DFT results

Mo1 O12 W3 in I4mm, tetragonal by Hartree-Fock => median ħω of optical transitions 14.52 eV
ZnGa2O4 in Cmcm by DFT-LDA => cell volume per atom 9 A^3/atom
As4 Ga2 Sr3 in C2/c, monoclinic, -1.6% biaxial strain parallel to (100) by DFT (PBEsol) => cell volume per atom 26 A^3/atom
Au1 Pd2 Tl1 in P42/mmc, tetragonal, P = 4 GPa by DFT (PBEsol) => density of states N(E) averaged over approximately EF ± 0.4 eV 0.355 states/eV per atom
Cd2 Cu4 Ge1 S8 Si1 in Amm2, orthorhombic, at the lattice parameters of Cu4Zn2SiGeS8 by MS1 => calculated band gap Eg 1.3 eV
Os1 Ru1 Zr8 in P-1, triclinic, +0.8% axial strain in the [001] direction by HISS => density of states N(E) averaged over approximately EF ± 0.2 eV 0.869 states/eV per atom
Al2 Ge1 Se1 in I-42d, tetragonal, P = 4 GPa by r2SCAN meta-GGA => cell parameter a 5.611 Å, c-axis lattice parameter 11.36 Å, volumetric mass density 3.818 g/cm³, mean nearest-neighbor separation 2.414 Å, avg. NN distance at the Se site (4 neighbors) 2.494 Å
Co8 Ni1 in I4/mmm, tetragonal by DFT (PBEsol) => density of states N(E) averaged over approximately EF ± 0.2 eV 1.128 states/eV per atom, DOS spin polarization near EF -73.37 %, polycrystalline shear modulus in the Voigt-Reuss-Hill approximation 115.4 GPa, polycrystalline Young's modulus (Hill) 298.9 GPa, elastic tensor component C11 435.3 GPa, elastic tensor component C12 96.64 GPa
Pt1 Zn7 in Fm-3m, cubic by WC => formation energy per atom -0.2 eV/atom
Co4 Ir2 Ta1 V3 in Pmn21, orthorhombic by BEEF-vdW => calculated band gap Eg 0.0 eV
Ba1 O6 Ru1 Sr1 Ti1 in F-43m, cubic, +4.5% axial strain in the [111] direction by r²SCAN+D3(BJ) => density of states N(E) averaged over approximately EF ± 0.2 eV 0.220 states/eV per atom, DOS spin polarization near EF -100 %, highest spin magnetic moment among all atomic sites 1.251 μB, E(ε) − E(0) 19.45 meV/atom, uniaxial stress (tension positive) 11.20 GPa
C4H8N2O2Se in P-1, triclinic, -1% biaxial strain parallel to (010) by r²SCAN+D3(BJ)-ATM => calculated band gap Eg 2.6 eV
C1 O2 in P42/mnm, tetragonal by HSE06+D3 => relative energy E_rel (reference: Pa-3 structure) 6.61 meV/atom
Ca2 O4 Ru1 in Cmce, orthorhombic, P = 8 GPa by BLYP => density of states N(E) averaged over approximately EF ± 0.4 eV 0.374 states/eV per atom, DOS spin polarization near EF -11.26 %, highest spin magnetic moment among all atomic sites 0.722 μB [measured: Ca2 O4 Ru1 (S-Pbca (insulating)) at ambient pressure: ordered moment 1.3 μB (for Ru, neutron powder diffraction)]
Mg1 Pb2 Sn1 Te4 in C2/m, monoclinic by DFT (PBEsol) => harmonic average of the effective mass of holes over crystal directions 0.138 mₑ
Co9 Cr2 Fe1 N3 in P-3m1, trigonal by PBEsol+SOC => density of states N(E) averaged over approximately EF ± 0.4 eV 1.006 states/eV per atom, highest spin magnetic moment among all atomic sites 3.102 μB, highest atom-resolved orbital moment mL in absolute value 0.066 μB